Within r2SCAN, Zn2Rh2Li2B [I4/mmm] is found to have a magnetic moment per atom of 0.00 μB per atom.
Within r2SCAN+rVV10, HfSc2MnSe6 [P2/c] is found to have a magnetic moment per atom of 0.00 μB per atom.
Within r2SCAN+U, VBaO3 [I4/mcm] is found to have a bulk modulus B_0 of 157 GPa.
Within r2SCAN+U, CuFeO2 [P3m1] is found to have a V/N of 12.0 Å³/atom. In the lab, CuFeO2 (R-3m) shows a volume of 11.41 Å³/atom (diffraction).
Within r2SCAN, ZrBaP2 [Pnma] is found to have a magnetic moment per atom of 0.00 μB per atom.
Ca7B2 [P31m] was studied in r2SCAN, where its heat of formation equals -0.03 eV per atom.
KMnO4 (potassium manganate(VII)) [Pnna] was studied in r2SCAN, where its magnetic moment per atom equals 0.00 μB per atom.
Within r2SCAN+rVV10, Ti2BiO6 [C2/m] is found to have a heat of formation of -2.61 eV per atom.
CuSeS3 [P1] was studied in r2SCAN+rVV10, where its mass density equals 3.51 g/cc, its ΔE vs. competing phases equals 121 meV per atom, its energy of cohesion equals 3.22 eV per atom and its total density of states (TDOS) at E_F equals 0.13 per eV per atom.
PdAg3YO4 [Cmce] was studied in HSE06, where its magnetic moment per atom equals 0.00 μB per atom.
Ca2CrSiO7·3H2O [R3] was studied in HSE06, where its calculated E_gap equals 3.46 eV.
Ba2MnAlN3 [P-1] was studied in r2SCAN, where its mass density equals 5.53 g/cc, its ΔE vs. competing phases equals 132 meV per atom and its energy of cohesion equals 4.49 eV per atom.
Within r2SCAN+DMFT at 600 K, paramagnetic, Sr8Co3MnGa4As4O12 [P-42m] (double counting: following, bands: r2scan, kelvin: 600) is found to have a calculated paramagnetic-phase band gap from dynamical mean-field theory of 0.0 eV, a largest long-lived local moment of the paramagnet along a single axis from dynamical mean-field theory of 0.55 μ_B and a maximum DMFT instantaneous local moment √⟨m_z²⟩ of 2.22 μ_B.
Pd4H3 [Pm-3m] was studied in the RPA on the volume (on r2SCAN's orbitals), where its V_0 (RPA) equals 9.52 Å³/atom.
MoWO4 [Cmmm] was studied in r2SCAN+U, by a search for non-collinear orders, where its net magnetisation with non-collinear spins allowed equals 4.00 μB per formula unit.
Within r2SCAN, Y3SiN4H [P63mc] is found to have a heat of formation of -1.58 eV per atom.